We ran DFT (r2SCAN) on the neutral V_Ti defect (site 2 of 3) in Ti5O (C2/c, No. 15) (Ti-rich limit, 36-atom supercell) and found that its formation energy E_f is 2.7 eV. When Rb substituting for Ba in BaSb2P (C2/m) (1 in 8) is calculated with PET-OMat-S (machine-learned potential), the ΔE_sub is 1.4 eV. We ran hybrid DFT (HSE06) on WMoCr (P4/nmm) and found that its theoretical E_g is 0.0 eV. When a (100) slab of SnIr2U2 (P4/mbm, No. 127) (7.6 Å thin film) is calculated with DFT (r2SCAN), the net spin moment is 0.9 μ_B/atom. Measurements on bulk Nb3B4 (Immm) find a band gap of 0 eV (metallic, no gap). When a (100) slab of Nb3B4 (Immm, No. 71) (4.7 Å thin film) is calculated with hybrid DFT (HSE06), the theoretical E_g is 0.0 eV. When the neutral V_Nb defect (next to 1 Nb and 7 Ta) in Nb3Ta4 (R-3m, No. 166) (supercell of 28 atoms) is calculated with optB88-vdW, the DOS near E_F (about ±0.4 eV) is 1.267 states/eV per atom. Measurements on TiO2 (P42/mnm) find an ionisation energy of 7.36 eV (single crystal, (001) face, photoelectron spectroscopy). We ran DFT (r2SCAN) on a (001) slab of TiO2 (titanium(IV) oxide) (Pnma, No. 62) (9.0 Å thin film) and found that its IP is 6.9 eV. When the (10-11) surface of Pt7Ag6 (R-3m) (4.5 Å film) is calculated with DFT-PBEsol, the DOS near E_F (about ±0.2 eV) is 0.928 states/eV per atom. When Br substituting for Se in a sheet of SnZnSSe (11.1% Br) is calculated with hybrid DFT (HSE06), the theoretical maximum gap around the Fermi energy is 1.610 eV and the largest atomic spin magnetic moment is 0.091 Bohr magnetons. We ran DFT-PBEsol on La2CoAlO6 (R-3) and found that its E_f is -2.9 eV/atom. When Zn2CdMgSe4 (I-42m, No. 121) is calculated with DFT (r2SCAN), the cell parameter a is 5.823 Å and the c is 11.81 Å. When BiPbPd5 (P4/mmm, No. 123) is calculated with DFT (LDA), the DOS near E_F (about ±0.4 eV) is 0.377 states/eV per atom. We ran DFT (LDA) on Rh (Fm-3m) and found that its DOS near E_F (about ±0.4 eV) is 1.410 states/eV per atom. When a (010) slab of La6NSe3S2 (C2/m, No. 12) (18.4 Å thin film) is calculated with DFT (r2SCAN), the average nearest-neighbor distance ⟨d_NN⟩ is 2.789 Å, the slab thickness between the outermost nuclei is 16.76 Å and the separation of the closest pair of atoms is 2.415 Å. When Cu2NiIrSc4 (R-3m, No. 166) is calculated with HSEsol, the DOS near E_F (about ±0.4 eV) is 0.516 states/eV per atom. When Ag3CuZr2Si4 (C222, No. 21) is calculated with PET-OMAD-S (machine-learned potential), the average volume per atom is 16 Å^3/atom.